Relaxed structures from a DFT study of ZnTe (F-43m) with Sb on 1.56% of the Te sites (2.8×10²⁰ cm⁻³); periodic array of neutral dopants, at the undoped r2SCAN+rVV10 lattice

They can include metastable forms, forms that only their symmetry keeps from distorting, and reference structures, such as a clean host or a free molecule. Many lattices were held, and may come from another functional.

A doped cell (1 Sb, 63 Te and 64 Zn atoms), relaxed in r2SCAN on the undoped crystal's lattice:
128
Lattice="0 12.1628 12.1628 12.1628 0 12.1628 12.1628 12.1628 0" pbc="T T T"
Zn 6.081 6.081 -0.001
Zn 9.123 9.123 -0.001
Te 1.52 1.52 1.515
Te 4.56 4.56 1.52
Te 7.602 7.602 1.52
Te 10.644 10.644 1.52
Zn 3.038 0.002 3.038
Zn 0.002 3.038 3.038
Zn 6.081 3.043 3.041
Zn 3.043 6.081 3.041
Zn 9.123 6.081 3.041
Zn 6.081 9.123 3.041
Zn 12.161 9.122 3.041
Zn 9.122 12.161 3.041
Te 4.561 1.52 4.561
Te 1.52 4.561 4.561
Te 7.602 4.56 4.562
Te 4.56 7.602 4.562
Te 10.644 7.601 4.562
Te 7.601 10.644 4.562
Te 13.684 10.642 4.561
Te 10.642 13.684 4.561
Zn 6.084 0.002 6.084
Zn 3.041 3.041 6.081
Zn 0.002 6.084 6.084
Zn 6.081 6.081 6.079
Zn 9.122 9.122 6.079
Zn 15.201 9.119 6.084
Zn 12.162 12.162 6.081
Zn 9.119 15.201 6.084
Te 7.608 1.52 7.602
Te 4.561 4.561 7.603
Te 10.641 4.563 7.611
Te 1.52 7.608 7.602
Te 7.602 7.602 7.6
Te 13.683 7.596 7.602
Te 4.563 10.641 7.611
Te 10.642 10.642 7.603
Te 16.724 10.642 7.601
Te 7.596 13.683 7.602
Te 13.683 13.683 7.602
Te 10.642 16.724 7.601
Zn 6.084 3.038 9.12
Zn 3.038 6.084 9.12
Zn 9.122 6.082 9.118
Zn 6.082 9.122 9.118
Zn 12.165 9.119 9.12
Zn 18.244 9.122 9.124
Zn 9.119 12.165 9.12
Zn 15.204 12.162 9.123
Zn 12.162 15.204 9.123
Zn 9.122 18.244 9.124
Te 10.641 1.529 10.644
Te 7.602 4.561 10.643
Te 13.674 4.563 10.644
Te 4.561 7.602 10.643
Te 10.642 7.601 10.643
Te 16.723 7.601 10.641
Te 1.529 10.641 10.644
Te 7.601 10.642 10.643
Te 13.682 10.642 10.642
Te 19.765 10.644 10.641
Te 4.563 13.674 10.644
Te 10.642 13.682 10.642
Te 16.724 13.684 10.642
Te 7.601 16.723 10.641
Te 13.684 16.724 10.642
Te 10.644 19.765 10.641
Zn 6.08 6.08 12.162
Zn 12.167 6.082 12.163
Zn 9.123 9.123 12.162
Zn 15.206 9.122 12.163
Zn 6.082 12.167 12.163
Zn 12.165 12.165 12.166
Zn 18.244 12.161 12.163
Zn 9.122 15.206 12.163
Zn 15.201 15.201 12.166
Zn 21.284 15.199 12.163
Zn 12.161 18.244 12.163
Zn 15.199 21.284 12.163
Te 10.642 4.561 13.683
Te 7.602 7.602 13.683
Te 13.685 7.602 13.683
Te 4.561 10.642 13.683
Te 10.642 10.642 13.684
Te 16.723 10.644 13.684
Te 7.602 13.685 13.683
Te 13.683 13.683 13.689
Te 19.765 13.681 13.683
Te 10.644 16.723 13.684
Te 16.724 16.724 13.684
Te 13.681 19.765 13.683
Zn 9.123 6.08 15.204
Zn 6.08 9.123 15.204
Zn 12.167 9.122 15.203
Zn 9.122 12.167 15.203
Zn 15.205 12.161 15.216
Zn 12.161 15.205 15.216
Zn 18.245 15.199 15.203
Zn 15.199 18.245 15.203
Te 10.642 7.602 16.723
Te 7.602 10.642 16.723
Te 13.674 10.641 16.722
Te 10.641 13.674 16.722
Te 16.726 13.692 16.722
Te 13.692 16.726 16.722
Te 19.764 16.724 16.723
Te 16.724 19.764 16.723
Zn 15.205 9.134 18.243
Zn 18.232 12.161 18.243
Zn 9.134 15.205 18.243
Zn 12.161 18.232 18.243
Zn 18.245 18.245 18.249
Zn 21.284 21.284 18.249
Zn 12.203 12.203 18.285
Zn 15.163 15.163 18.285
Te 10.641 10.641 19.756
Sb 13.683 13.683 19.765
Te 16.726 16.726 19.756
Te 19.765 19.765 19.766
Zn 15.163 12.203 21.244
Zn 12.203 15.163 21.244
Zn 12.161 9.134 21.286
Zn 9.134 12.161 21.286
Zn 18.232 15.205 21.286
Zn 15.205 18.232 21.286
Zn 12.161 12.161 24.313
Zn 15.205 15.205 24.313
